We ran PBEsol on SrO [P63/mmc] (started as wurtzite) and found that its frequency of the lowest Γ-point optical mode (negative values denote imaginary frequencies) is 124.7 cm-1, its ε∞ (isotropic average) is 3.421, its n_avg (long-wavelength limit, mean over directions) is 1.850 and its birefringence Δn (ne − no) is 0.015. As measured, SrO (Fm-3m) has an electronic permittivity of 3.46 and a refractive index of 1.871 (at 589 nm).

When Ag2O (disilver oxide) [P42/mnm] is calculated with HSE06, the atomic volume is 16.1 Å³/atom. Experimentally, Ag2O (Pn-3m) has a volume of 17.50 Å³/atom (diffraction).

When Ca6S5Se [C2/m] (-3% uniaxial strain along [100]) is calculated with r²SCAN, the εs is 10.7.

We ran PET-OMat-S (machine-learned potential) on tantalum vanadium phosphide (TaV3P2) [I4mm] and found that its ΔHf is -0.74 eV atom⁻¹.

When lanthanum gallium selenide (LaGaSe2) [P21] (+3% equibiaxial strain in (001), other strain components zero) is calculated with LDA, the E_strain is 18.61 meV atom⁻¹ and the half-trace of the in-plane stress tensor (compression negative) is 4.052 GPa.

We ran SevenNet-l3i5 (machine-learned potential) on the Ru-Pb compound RuPb2 [I4/mcm] (with the lattice vectors of RuSn2) and found that its highest Γ-point phonon frequency of the simulation cell is 173.1 cm-1.

We ran PET-OMat-S (machine-learned potential) on lithium indium bismuth sulfide (LiIn2BiS2) [I-4m2] and found that its ΔHf is -0.53 eV atom⁻¹.

When In2SSe [R3m] is calculated with GAM (remark: doubtful: it relaxed to a cell whose proportions differ from the given one's by over 8%), the me* is 0.13 m_e.

When TaReS3Te [P3m1] is calculated with HSE06+D3(BJ), the C13 is 21.06 GPa, the C33 is 102.5 GPa, the C44 is 20.50 GPa, the largest atomic spin magnetic moment is 0.340 μ_B and the Poisson's ratio (Voigt–Reuss–Hill average) is 0.332.

We ran r2SCAN-L on Rb4SnP2 [R-3m] and found that its ΔHf is -0.21 eV atom⁻¹.

We ran LDA on TiAgZnCd [P4mm] and found that its density of states N(E) averaged over approximately EF ± 0.2 eV is 0.714 states/eV per atom and its ⟨vF⟩ is 3.959 10⁵ m/s.

When PS2Sc [Cm] is calculated with r2SCANh, the calculated bandgap is 1.77 eV.